First-principles data

tetragonal Mn2Sb (space group P4/nmm), -1.5% uniaxial strain along [001]; r²SCAN; net moment: 0.00 μB per atom [measured: unstrained Mn2Sb (P4/nmm): saturation moment per atom = 0.627 μB (0 K, absolute saturation)]
orthorhombic InSb (space group Pmmn), uniaxial [010] strain of -3%, laterally clamped; PBE; computed band gap: 0.00 eV [measured: unstrained InSb (zinc blende, F-43m): band gap = 0.17 eV (300 K, FTIR transmittance)]
monoclinic ordered CoW₀.₅Mo₀.₅O₄ (space group P2), -3.6% uniaxial deformation along [100]; HSE03; net moment: 0.33 μB per atom
tetragonal Ba₂FeNbO₆ (space group P4/mmm); CHGNet 0.3.0 (machine-learned potential); bulk modulus: 130 GPa
NaWO3 (space group Pm-3m); PBE+U; computed band gap: 0.00 eV
GeSe, freestanding sheet; PBE (remark: doubtful); electron affinity: 3.31 eV
hexagonal B₂NP (space group P6̄m2); r2SCAN+rVV10; volume: 12.3 Å³ per atom
cubic InBSF₄ (space group F4̄3m); LDA; volume: 11.7 Å³ per atom
hexagonal ordered AgIn₀.₅Ga₀.₅O₂ (space group P6̄m2); MACE-MPA-0 (machine-learned potential); elastic constant C44: 17.89 GPa
GaAlBSb3 (space group C2221); MACE-MPA-0 (machine-learned potential); energy of formation: 0.09 eV per atom
hexagonal TaReSe₄ (space group P6̄m2); PBE; density of states within about 0.2 eV of the Fermi level: 0.777 states/eV per atom
hexagonal TaC (space group P6₃/mmc); PET-OMat-S (machine-learned potential); energy of formation: -0.46 eV per atom [measured: TaC (cubic, Fm-3m): formation enthalpy = -142.7 kJ/mol (298 K)]
hexagonal KMo₂AgC₂ (space group P6̄m2); RPBE; volume: 16.3 Å³ per atom
TaNbP2 (space group P-6); PBEsol; volume: 17.6 Å³ per atom
orthorhombic CdSnCuO₃ (space group Pmm2); MACE-MPA-0 (machine-learned potential); energy of formation: -0.97 eV per atom
cubic AuGaAl (space group F4̄3m), +4.5% (001) biaxial strain; SevenNet-0 (machine-learned potential); energy relative to the unstrained cell: 10.55 meV/atom; mean in-plane stress, positive in tension: 2.318 GPa
hexagonal ordered W₀.₅Mo₀.₅N (space group P6̄m2), applied [11̄00]–[0001] shear of +3.6%; PBEsol; mean distance to the nearest neighbour: 2.130 Å; shortest distance from N to its first shell of neighbours: 2.120 Å; longest distance from N to its first shell of neighbours: 2.222 Å
monoclinic Sn₂PbSi (space group P2₁/m); r²SCAN; energy of formation: 0.18 eV per atom
epsilon-TiH2 (space group I4/mmm), +0.5% biaxial strain in the (110) plane; PBEsol; strain normal to the (110) plane: -0.802 %
hexagonal BiI (space group P6₃/mmc); PBE; mean Fermi velocity: 4.479 10⁵ m/s
tetragonal ZrW₄N₅ (space group I4/m), with the lattice vectors of ZrTi₄N₅; optB88-vdW (remark: doubtful); density of states within about 0.2 eV of the Fermi level: 0.349 states/eV per atom
tetragonal HgZnSiSe₂S₂ (space group P4̄), -1.5% (110) biaxial strain; PBE+D3(BJ); mean electron mass: 0.18 electron masses
rhombohedral Co₃NiSi₄ (space group R3), uniaxial [0001] strain of +2.4%, laterally clamped; LDA; mean distance to the nearest neighbour: 2.301 Å; shortest distance from Ni to its first shell of neighbours: 2.316 Å; longest distance from Ni to its first shell of neighbours: 2.717 Å
Ruddlesden-Popper Sr2SnO4 (space group I4/mmm); PBEsol; hole mass (harmonic mean over directions): 1.333 m_e